Simulation summary

Crystal & Symmetry & Case & Theory & Remark & Result \\
\hline
Ti2BN & R-3m & - & r2SCAN meta-GGA & - & net spin moment 0.00 μB/atom \\
WO3 & Pna2_1 & - & r2SCAN+U & - & net spin moment 0.00 μB/atom \\
SnCdCu2Se3S & Cm & - & HSE06 hybrid DFT & - & calculated minimum direct energy gap 0.76 eV \\
Au2SiSe3 & Cc & - & DFT (PBEsol) & - & theoretical density 7.93 g/cm^3; decomposition energy ΔEd (compound minus competing phases) 89 meV/atom \\
(1 1 -2) Ta4IrRhIn2Bi8O28 surface & P1 & - & r2SCAN meta-GGA & may be polar & E_surf 0.97 J/m² \\
Mg6GeO8 & P4_332 & - & a learned potential, on a structure that the potential relaxed and DFT didn't & - & MLIP-relaxed volume (no DFT relaxation) 9.56 A^3/atom; E_f (MLIP energy and geometry, not DFT-relaxed) -2.850 eV per atom; ML-potential decomposition energy (negative if stable, structure relaxed by the potential and not by DFT) 91 meV/atom \\
W3LaSrNaO12 & I-4 & ion: Mn2+ & a hybrid's calculation of manganese's light (HSE06 ΔSCF on r2SCAN+U's structure, scaled to measurement) & - & Mn²⁺ emission energy 2.29 eV \\
HfBa23N8F24 & Cm & - & r2SCANh & - & cell volume per atom 22.6 A^3/atom \\
TiZrC2 & R-3m & - & r2SCAN meta-GGA & - & G 175 GPa; elastic modulus (E) 423 GPa \\
PtTm2 & Pnma & - & r2SCAN meta-GGA & 4f levels left out & calculated E_gap 0.00 eV \\
FeAsO3 & R-3 & - & r2SCAN+U & - & theoretical density 4.18 g/cm^3; decomposition energy ΔEd (compound minus competing phases) 29 meV/atom \\
Fe3Ge & Fm-3m & (110) surface & r2SCAN meta-GGA & - & E_surf 1.70 J/m² \\